Q: What does PBEsol give for monoclinic SrZrC4 [C2/m, monoclinic]?
A: The average volume per atom is 13.7 Å³/atom.

Q: What does rev-vdW-DF2 give for trigonal Ge2Al2Te5 [P-3m1, trigonal] (-2.4% biaxial strain in the (0001) plane)?
A: The strain along the (0001) plane normal is 1.882 %.

Q: What does PW91 give for Pb2ZrSnO6 [P4/mmm] (remark: doubtful)?
A: The mh* (harmonic average over directions) is 1.647 mₑ.

Q: What does vdW-DF-C09 give for NiAs-type TiS (+3% uniaxial strain along [11-20])?
A: The average volume per atom is 14.7 Å³/atom.
In experiments on unstrained TiS (P63/mmc), the volume is 15.18 Å³/atom (diffraction).